{"formula": "HfZr4Zn", "sg": "P4/mmm", "xc": "DFT (PBEsol)", "V/N [Å3/atom]": 20.7}
{"formula": "AgIn5", "sg": "Cmmm", "case": "(100)-plane biaxial strain: +1.6%", "xc": "PET-OMat-S (machine-learned potential)", "remark": "doubtful: it relaxed to a cell whose proportions differ from the given one's by over 8%", "V/N [Å3/atom]": 25.8}
{"formula": "Ga4Bi2SeS", "sg": "I-4m2", "xc": "SevenNet-0 (machine-learned potential)", "V/N [Å3/atom]": 24.1}
{"formula": "NbVRu3Si2", "sg": "R3m", "case": "+1% biaxial strain in the (0001) plane", "xc": "SevenNet-0 (machine-learned potential)", "V/N [Å3/atom]": 15.1}
{"formula": "U2RhMg8", "sg": "P4/mmm", "xc": "DFT (PBEsol)", "V/N [Å3/atom]": 22.9}
{"formula": "GeSi3C3Sn", "sg": "P3m1", "case": "-2% uniaxial deformation along [0001]", "xc": "rMS-RPBEl", "V/N [Å3/atom]": 14.1}
{"formula": "Ta2IrCo3Ni2", "sg": "Cmmm", "xc": "HSE06 hybrid DFT", "V/N [Å3/atom]": 12.6}
{"formula": "CoCu3Al6", "sg": "P3m1", "case": "-1.5% uniaxial deformation along [1-100]", "xc": "EAM (force field)", "V/N [Å3/atom]": 15.8}
{"formula": "B2Al5As4Sb3", "sg": "R3m", "xc": "DFT (PBEsol)", "V/N [Å3/atom]": 22.6}
{"formula": "AlBN2", "sg": "P3m1", "xc": "r2SCAN meta-GGA", "V/N [Å3/atom]": 8.2}
{"formula": "Al8SiCN4S2", "sg": "Amm2", "case": "-4.5% uniaxial deformation along [100]", "xc": "MACE-MPA-0 (machine-learned potential)", "V/N [Å3/atom]": 13.7}
{"formula": "AuSn", "sg": "R-3m", "measured": "AuSn (P63/mmc): volume 22.35 Å³/atom (diffraction)", "xc": "DFT (PBEsol)", "V/N [Å3/atom]": 22.3}